Simulation summary

1. hexagonal Hf₆SeS₅ (P6̄2m): PBEsol cell volume per atom 16.8 A^3/atom
2. rhombohedral ZrScN₂ (R3̄m): PET-MAD-S 1.6 (machine-learned potential) cell volume per atom 11.7 A^3/atom
3. cubic FeRuTiGe (F4̄3m), uniaxially strained by +3% along [001]: HISS cell volume per atom 12.8 A^3/atom
4. tetragonal InZn₅Te (P4/mmm): optB86b-vdW cell volume per atom 19.9 A^3/atom
5. trigonal VTa₅C₆ (P3̄m1): r²SCAN+rVV10 cell volume per atom 10.7 A^3/atom
6. trigonal Hf₃S₅Te (P31m): rVV10 cell volume per atom 24.8 A^3/atom
7. trigonal V₅WN₃ (P3m1): vdW-DF2 cell volume per atom 11.5 A^3/atom
8. trigonal ZnCd₂Se₃ (P3m1): Stillinger-Weber (force field) cell volume per atom 25.9 A^3/atom
9. orthorhombic CrB (Pnma): SevenNet-0 (machine-learned potential) cell volume per atom 8.5 A^3/atom; vs experimental value: CrB (Cmcm): volume = 8.55 Å³/atom (diffraction)
10. trigonal Ga₃AsSb₂ (P3m1): HISS+SOC cell volume per atom 26.3 A^3/atom
11. cubic TaAu₃S₄ (P4̄3m): PBEsol cell volume per atom 25.2 A^3/atom
12. Y2ZrIr3 (P-3m1): r²SCAN+SOC cell volume per atom 19.3 A^3/atom
13. MnP-type NiGe: PBEsol cell volume per atom 13.1 A^3/atom; vs experimental value: volume = 13.40 Å³/atom (diffraction)
14. cubic FeS₂, under an applied pressure of 15 GPa: PBEsol cell volume per atom 11.7 A^3/atom; vs experimental value: FeS2 (Pa-3) at ambient pressure: volume = 13.24 Å³/atom (diffraction)
15. CsRb2VO4 (I-42m), at 2.5 GPa: r²SCAN cell volume per atom 20.5 A^3/atom
16. orthorhombic PdO₂F (C222₁): SevenNet-0 (machine-learned potential) cell volume per atom 11.5 A^3/atom